Crystal	Symmetry	Case	Method	Result	observed
ilmenite-type MnSnO3	-	(0001) biaxial strain, ε∥ = +3%, ε⊥ = 0	PBE	mean nearest-neighbour distance 2.127 Å; minimum first-shell coordination distance d_min of Sn 2.118 Å; d_max from Sn to its first coordination shell 2.181 Å	-
LaAgOS	I-4m2	-	PBEsol	mean atomic volume 20 Å^3/atom	LaAgOS (P4/nmm): volume = 18.53 Å³/atom (diffraction)
SnSrTi2O6	Fm-3m	-	r²SCAN	mass density 5.500 g/cm^3; mean nearest-neighbour distance 2.121 Å; lattice parameter a 7.834 Å; ⟨d⟩ from the Sn site to its 12 NNs 2.770 Å	-
Cs2AuMnCl6	P-3m1	P = 6 GPa	PBE	N(E) within ~0.2 eV of EF 0.344 states/eV per atom; spin polarisation near the Fermi level 75.84 %; largest atomic spin magnetic moment 3.884 Bohr magnetons	-
Nb2CN	P3m1	-	PBEsol	mean atomic volume 13 Å^3/atom	-
HfTi2N3	C2/m	ordered, space group C2/m	PBE	N(E) within ~0.4 eV of EF 0.418 states/eV per atom; energy relative to the Immm ordering 0.494 meV atom⁻¹	-
MgAl	R-3m	-3% uniaxial strain parallel to [1-100]	MEAM (force field)	mean atomic volume 20 Å^3/atom	-
Be3InPAs2	P-6m2	-	PBEsol	N(E) within ~0.2 eV of EF 0.293 states/eV per atom	-
TiRuAs	P-62m	at 2 GPa	PBEsol	lattice parameter a 6.364 Å; cell length c 3.738 Å; mass density 8.508 g/cm^3; mean nearest-neighbour distance 2.512 Å; ⟨d⟩ from the As site to its 9 NNs 2.569 Å	-
TaN	Fm-3m	in the unit cell of VN	PBE	N(E) within ~0.2 eV of EF 0.310 states/eV per atom; mean Fermi velocity ⟨vF⟩ 12.02 10⁵ m/s	-
V6PtPd	P4/mmm	-	PBEsol	N(E) within ~0.2 eV of EF 1.297 states/eV per atom	-
InSc2AlN4	I-4m2	-	PBE	effective mass of electrons 0.48 m_e	-
orthorhombic NiSi	Pnma	-2.4% isotropic strain within the (001) plane	PBEsol	mean atomic volume 12 Å^3/atom	unstrained NiSi (Pnma): volume = 12.10 Å³/atom (diffraction)
CaZrO3	P4mm	-	PBE	formation energy from the elements -3.2 eV/atom	CaZrO3 (perovskite, Pnma): formation enthalpy = -1766.9 kJ/mol, or -3.6625 eV/atom (298.15 K)
RbGeBrI2	Cm	-	revTPSS	theoretical lowest direct bandgap 0.836 eV	-
In2GaAlS6	P-6m2	at 0.5 GPa	PBEsol	hole eff. mass (directional harmonic avg.) 0.804 m_e	-